Computed values

* enargite (Cu₃AsS₄), point defect Fe_Cu (site 1 of 2), 1-in-12 replacement: HSE06 hybrid DFT computed maximum gap around the Fermi energy 0.582 eV, computed E_gap (HOMO-LUMO) 0.582 eV, net spin magnetic moment per cell 3 Bohr magnetons, largest atomic spin magnetic moment 3.439 Bohr magnetons; vs experiment: undoped Cu3AsS4 (Pmn21): band gap = 1.24 eV
* (0001)-oriented trigonal tellurium surface, 7.9 Å slab: BLYP (remark: doubtful: it includes the strain energy of another functional's geometry) surface energy γ 0.42 J m⁻²
* yttrium scandate (#62), point defect Sr_Sc, 1-in-8 replacement: r²SCAN+D3(BJ)-ATM net spin magnetic moment per cell 1 Bohr magnetons, largest atomic spin magnetic moment 0.583 Bohr magnetons
* Cs2AsBr5 (I4mm): r2SCAN meta-GGA lattice parameter a 8.080 Å, lattice constant c 9.875 Å
* LuYO4, (010) film, about 7 Å thick (on the ordered crystal's own axes), with Sc for the outermost Lu: DFT (PBEsol) computed bandgap energy 2.75 eV
* YZnAsO (R-3m), neutral Y vacancy, 32-atom cell: r²SCAN+D3(BJ) (remark: doubtful: the moment doesn't fit the electron count, so bands are partly filled on this k-mesh) computed maximum gap around the Fermi energy 1.581 eV, computed E_gap (HOMO-LUMO) 0.000 eV; vs experiment: undoped YZnAsO (P4/nmm): band gap = 1.9 eV (optical)
* magnesium acetylide (#136), point defect Cu_Mg, 1-in-16 replacement: DD-r²SCANH computed maximum gap around the Fermi energy 4.109 eV, computed E_gap (HOMO-LUMO) 4.109 eV, net spin magnetic moment per cell 1 Bohr magnetons, largest atomic spin magnetic moment 0.680 Bohr magnetons
* (112̄0)-oriented Rh1 Sr2 Zn1 surface (#160), 8.6 Å slab: BLYP computed bandgap energy 0.00 eV
* La2AuAl7 (P4mm): DFT (PBEsol) electronic DOS in a window of about ±0.4 eV centered on the Fermi energy 0.403 states/eV per atom
* delafossite CuAlO2 (R-3m), As substituting for O, 1 in 14: HSE06 hybrid DFT computed maximum gap around the Fermi energy 1.313 eV, computed E_gap (HOMO-LUMO) 0.522 eV, net spin magnetic moment per cell 1 Bohr magnetons, largest atomic spin magnetic moment 0.325 Bohr magnetons
* Au1 Ni2 Zn1, slab cut parallel to the (100) plane, ≈8-Å-thick layer with the outermost Au substituted by Ag, indices in the ordered crystal's lattice basis: HSE06 hybrid DFT (remark: doubtful: the cells may be in different spin or electronic states, so their differences needn't come from the stated change) electronic DOS in a window of about ±0.2 eV centered on the Fermi energy 0.278 states/eV per atom
* Ba6 N6 O1 Os2 (#148): DFT (PBEsol) lattice parameter a 7.992 Å, lattice constant c 16.93 Å